First-principles data

| formula | symmetry | method | volume [Å³ per atom] | measured |
|---|---|---|---|---|
| RhSb<sub>3</sub> (rhodium triantimonide) | Im-3 | HSE06+D3 | 23.7 | volume = 24.59 Å³/atom (diffraction) |
| intermetallic NbIr | P4/mmm | revPBE+D3 | 15.3 | volume = 15.66 Å³/atom (diffraction) |
| alpha-anhydrous beryllium sulfate | - | r2SCAN+D3 | 11.3 | volume = 11.59 Å³/atom (diffraction) |
| half-Heusler lithium zinc phosphide | - | r2SCAN0 | 15.5 | volume = 16.08 Å³/atom (diffraction) |
| PrH2 | Fm-3m | PBE0 | 14.2 | volume = 13.80 Å³/atom (diffraction) |
| melilite-type distrontium magnesium disilicate | - | r2SCAN+rVV10 | 13.7 | volume = 13.81 Å³/atom (293 K, diffraction) |
| half-Heusler TiPtSn | - | r2SCAN+rVV10 | 19.6 | volume = 19.48 Å³/atom (diffraction) |
| α-trizinc diphosphide | P4<sub>2</sub>/nmc | MACE-MPA-0 (a learned potential that was trained on PBE), at its own relaxed structure and not DFT's | 19.0 | volume = 18.59 Å³/atom (diffraction) |
| spinel cadmium iron oxide | Fd-3m | r2SCAN+D3 | 11.7 | - |
| C14 TiCr2 | P63/mmc | r2SCAN+D3 | 13.1 | volume = 14.05 Å³/atom (diffraction) |
| pseudowollastonite-type strontium metasilicate | - | vdW-DF-cx | 14.9 | volume = 14.92 Å³/atom (293 K, diffraction) |
| intermetallic La<sub>3</sub>Ni | Pnma | r²SCAN | 30.5 | - |
| monoclinic lithium zirconium oxide | - | PET-OMat (a learned potential that was trained on PBE), at its own relaxed structure and not DFT's | 10.4 | - |
| skutterudite CeOs<sub>4</sub>P<sub>12</sub> | - | PBE0 | 15.3 | - |
| rock salt europous oxide | - | PBE+D3 | 15.7 | volume = 17.01 Å³/atom (diffraction) |
| perovskite BaZrS3 | Pnma | GGA-PBE | 25.3 | - |
| Ca<sub>5</sub>(PO<sub>4</sub>)<sub>3</sub>F (pentacalcium fluoride triphosphate) | P6<sub>3</sub>/m | revTPSS | 12.5 | volume = 12.47 Å³/atom (diffraction) |
| wolframite-type indium orthotantalate | - | RPBE | 12.8 | volume = 11.98 Å³/atom (diffraction) |
| YCo<sub>3</sub>B<sub>2</sub> (yttrium cobalt boride) | P6/mmm | LDA | 10.2 | volume = 11.01 Å³/atom (diffraction) |
| iridarsenite (iridium diarsenide) | - | LAK | 18.2 | volume = 17.34 Å³/atom (diffraction) |
| Cs<sub>2</sub>Ag<sub>2</sub>TiS<sub>4</sub> (cesium silver titanium sulfide) | P4<sub>2</sub>/mcm | r²SCAN | 28.1 | volume = 27.35 Å³/atom (153 K, diffraction) |
| Ba<sub>6</sub>SbB<sub>3</sub>S<sub>12</sub> | P2<sub>1</sub>/c | PBE+D3 | 24.9 | volume = 25.59 Å³/atom (293 K, diffraction) |
| β-PbO2 | P42/mnm | BEEF-vdW | 15.1 | volume = 13.88 Å³/atom (diffraction) |
| willemite-type zinc orthogermanate | - | revPBE | 14.2 | volume = 13.41 Å³/atom (diffraction) |
| Ni<sub>2</sub>B (dinickel boride) | I4/mcm | AM05 | 8.5 | volume = 8.82 Å³/atom (diffraction) |
| Ce<sub>2</sub>O<sub>3</sub> (dicerium trioxide) | P-3m1 | revTPSS | 15.1 | Ce2O3 (P321): volume = 15.80 Å³/atom (diffraction) |
| YVO4 | I41/amd | HSEsol | 12.9 | volume = 13.28 Å³/atom (diffraction) |
| TbVO4 | I41/amd | optB86b-vdW | 13.5 | volume = 13.44 Å³/atom (diffraction) |
| intermetallic HfAu<sub>2</sub> | I4/mmm | r²SCAN | 18.3 | - |
| DyFeO<sub>3</sub> (dysprosium ferrite) | Pnma | revPBE | 11.7 | volume = 11.31 Å³/atom (293 K, diffraction) |
| Cs<sub>2</sub>AgF<sub>4</sub> (cesium silver fluoride) | Cmce | GGA-PBEsol | 20.7 | Cs2AgF4 (I4/mmm): volume = 21.27 Å³/atom (diffraction) |
| Os2Si3 | Pbcn | BEEF-vdW | 14.2 | volume = 13.74 Å³/atom (diffraction) |